Simulation summary

formula, space group, system, theory, remark, result, lab value
Ca₄Zn₂As₂BiSb, "Cm, No. 8", -, GGA-PBEsol, doubtful, mean electron effective mass 0.09 m_e, -
Ga₄CdSe₇, "C2/c, No. 15", -, r2SCAN meta-GGA, -, volume 27 Å³/atom, -
Hf₃Ge₂, "P4/mbm, No. 127", -, DFT-LDA, -, computed band gap 0.0 eV, "band gap = 0 eV (metallic, no gap)"
UNaK₂Cl₆, "Fm3̄m, No. 225", -, CAM-B3LYP, -, largest spin moment on one atom 2.912 μB, -
In₂Au₃Ag₃, "C2, No. 5", +3% equibiaxial strain in (001), MACE-MPA-0 (machine-learned potential), -, volume 19 Å³/atom, -
Sn₅STe₄, "Imm2, No. 44", -1.5% equibiaxial strain in (100), N12, -, "energy relative to the unstrained cell 3.326 meV/atom; mean in-plane stress, positive in tension -1.106 GPa", -
HfPbSiO₅, "C2/c, No. 15", -, GGA-PBEsol, -, formation energy -2.8 eV/atom, -
Sn₄PtIrCaSr, "Amm2, No. 38", +0.5% equibiaxial strain in (001), PET-OMat-S (machine-learned potential), -, volume 24 Å³/atom, -